formula, space group, system, theory, remark, result, measured
sodium lithium rhodium hydride Na2LiRhH6, Fm-3m, "substitutional Pb on the Li site, on 1 of 4 sublattice sites", GAM, "doubtful: the moment doesn't fit the electron count, so bands are partly filled on this k-mesh", total spin magnetic moment of the cell 0.739 μ_B; largest local spin magnetic moment μ_spin 0.168 μ_B, -
CSSeTa2, P2/m, -, vdW-DF-cx, -, DOS near E_F (about ±0.4 eV) 0.240 states/eV per atom, -
iridium platinum germanide IrPtGe, F-43m, "neutral Pt interstitial, 24-atom supercell, referenced to the pure elements", PET-MAD-S 1.6 (machine-learned potential), -, formation enthalpy 2.87 eV, -
tantalum digermanide (TaGe2), P3_212, "substitutional Li on the Ge site, on 1 of 18 sublattice sites", r²SCAN, -, energy of substitution -0.14 eV, -
(100)-oriented intermetallic TiMn2Ga3 surface, Cmmm, 5.7 Å slab, r²SCAN, doubtful, surface energy per unit area 1.36 J/m2, -
Ti5MnPt6, Immm, -, PBEsol+DMFT, -, computed band gap 0.00 eV, -
tantalum molybdenum carbide TaMoC2, P-3m1, "neutral Mo monovacancy, 36-atom supercell, referenced to the pure elements", GGA-PBEsol, -, formation enthalpy 5.41 eV, -
titanium tungsten cobalt germanide Ti2WCo3Ge3, Amm2, -, r²SCAN, doubtful, ΔE_f -0.35 eV/atom, -
lithium iron titanium oxide LiFeTi2O6, R3, "neutral O monovacancy (site 1 of 2), 40-atom supercell, referenced to the pure elements", r²SCAN, not the ground state, formation enthalpy 4.53 eV, -
intermetallic HfZrV4, F-43m, "neutral Hf monovacancy, 24 atoms per supercell", LDA, -, DOS near E_F (about ±0.4 eV) 1.466 states/eV per atom, -
indium aluminum arsenide InAl3As4, P3m1, "neutral Al monovacancy (site 3 of 3), 32 atoms per supercell", HSE, -, computed largest E_g near the Fermi energy 1.398 eV; computed energy of the lowest unoccupied state relative to the highest occupied state 0.000 eV, -
cesium magnesium iodide Cs2MgI4, I4/mmm, -, r2SCAN+rVV10, -, computed band gap 3.19 eV, -
RaCa2As2, P-3m1, "(10-11) surface, 11.2 Å film", HSE, -, electron affinity 1.67 eV, -
strontium palladium aluminum silicide Sr2Pd3AlSi4, P-4m2, "neutral Al interstitial, 30 atoms per supercell", GGA-PBEsol, -, DOS near E_F (about ±0.4 eV) 0.331 states/eV per atom, -
germanium monosulfide (GeS), P2_1/m, "substitutional Pb on the Ge site, Pb doping level: 6.25%", TASK, "doubtful: the cells may differ in a second way, such as a distortion that only some of them made, so their differences needn't come from the stated change", computed largest E_g near the Fermi energy 1.129 eV; computed energy of the lowest unoccupied state relative to the highest occupied state 1.129 eV, "undoped GeS (orthorhombic, Pnma): band gap = 1.74 eV (4.2 K)"
Mg3ZrPt2, Pmc21, -, r²SCAN, -, cell length a 4.192 Å; length of lattice vector b 8.164 Å; lattice constant c 6.541 Å; volumetric mass density 8.223 g/cc; nearest-neighbor distance averaged over all atoms 2.676 Å; closest atom–atom distance 2.624 Å, -
intermetallic PtPdCuSn, I-4m2, "substitutional Ag on the Pt site, on 1 of 8 sublattice sites", HSE, -, energy of substitution 1.39 eV, -
zirconium titanate (ZrTiO4), C2/m, "(001) surface, 14.4 Å slab", HSE, -, computed minimum direct band gap 4.341 eV, "bulk ZrTiO4 (alloy, Pbcn): band gap = 3.65 eV (diffuse reflectance at room temperature)"
Mn3Fe4, C2/m, "(100) surface, 8.0 Å film", GGA-PBEsol, -, work function 4.15 eV, -
W3MoS3Se5, P3m1, "P substituting for Se (site 1 of 5), 1 in 15", revTPSS, doubtful, total spin magnetic moment of the cell 0.213 μ_B; largest local spin magnetic moment μ_spin 0.038 μ_B, -
In4GaAsSb4, R3m, "neutral As interstitial, 30-atom cell", LDA, "doubtful: a missing or small moment may come from starting with too little spin, or none", DOS near E_F (about ±0.4 eV) 0.149 states/eV per atom, -
barium titanium tin oxide Ba2TiSnO6, Fm-3m, "neutral Ti monovacancy, 40 atoms per supercell", r²SCAN, -, mean outward NN displacement Δr around the defect 0.120 Å; maximum host-atom displacement 0.120 Å, -
sodium barium ruthenium oxide NaBa2RuO6, Fm-3m, "(110) surface, 8.7 Å slab", HSE, doubtful: it includes the strain energy of another functional's geometry, surface energy per unit area 0.44 J/m2, -
HNbS2, R3m, "two-dimensional crystal, 4 layers thick", HSE06+D3, doubtful, valence band maximum below the vacuum level 6.61 eV, -